Calculated properties

formula; space group; case; theory; formation energy [eV per atom]; experimental value
orthorhombic Al₃Sc₂Si; No. 38; -; DFT (r2SCAN); -0.40; -
tetragonal CsKS₄V₂; No. 82; -; DFT (PBE); -1.00; -
La3Cd2I; P4/mmm; -; DFT (PBE); -0.52; -
KYPt2As2; P63/mmc; -; DFT (r2SCAN); -0.98; -
orthorhombic MnO₄Sn; No. 65; -; r2SCAN+U; -1.85; -
monoclinic C₃I₂O₃Os; No. 12; -; r2SCAN+D3; -0.66; -
tetragonal Cl₅TiTl₂; No. 123; -; r2SCAN+U+rVV10; -1.52; -
trigonal AsLi₂Na; No. 164; -; r2SCAN+rVV10; -0.72; -
tetragonal Ni₄Ta; No. 87; -; DFT (PBE); -0.26; -
monoclinic CoMnSi₂; No. 4; -; DFT (r2SCAN); -0.36; -
tetragonal F₆FeK₂V; No. 139; -; r2SCAN+U; -2.93; -
orthorhombic F₄KMo; No. 71; -; DFT (PBE); -2.52; -
monoclinic KMnRb₄S₄; No. 15; -; DFT (PBE); -0.99; -
orthorhombic BiF₈Mn; No. 44; -; r2SCAN+U+rVV10; -2.23; -
EuSiO3; P212121; -; DFT (r2SCAN); -3.16; -
tetragonal AlAs₂AuK₂; No. 84; -; DFT (r2SCAN); -0.65; -
tetragonal BeNi₆W; No. 123; -; DFT (r2SCAN); -0.12; -
rhombohedral InMg₄SbTe₄; No. 160; -; DFT (r2SCAN); -0.88; -
monoclinic Ir₃Os₆Ta; No. 11; -; DFT (PBE); -0.23; -
ZrIBr2; Amm2; -; HSEsol; -1.44; -
hexagonal CuGa₃Mg₂; No. 194; -; DFT (r2SCAN); -0.14; -
Cr4Pt3Ge; I4/mmm; -; DFT (PBE); -0.27; -
ScHf2Nb2N4; R-3m; -; DFT (r2SCAN); -1.66; -
monoclinic AgCrNa₃O₅; No. 11; -; r2SCAN+U; -1.64; -
Zn2(PO4)(OH); Pnnm; -; r2SCAN+rVV10; -1.95; -
CoCrF5; C2/c; -; r2SCAN+U; -2.70; -
orthorhombic AgK₂Se₄V; No. 70; NM calculation; r2SCAN+rVV10; -0.99; -
Cs2NiAs2; Pnma; -; DFT (r2SCAN); -0.53; -
tetragonal IrNi; No. 141; -; DFT (PBE); -0.04; -
cubic phosphorus pentachloride; No. 215; -; r2SCAN+D4; -0.78; PCl5 (P4/n): formation enthalpy = -106 kcal/mol (relative to white phosphorus)
spinel cobalt(II,III) oxide; -; -; r2SCAN+U+rVV10; -1.29; formation enthalpy = -891 kJ/mol, or -1.319 eV/atom
tetragonal potassium ferrite; No. 122; -; r2SCAN+U; -1.80; KFeO2 (Pbca): formation enthalpy = -691 kJ/mol (298 K, thermochemical tables)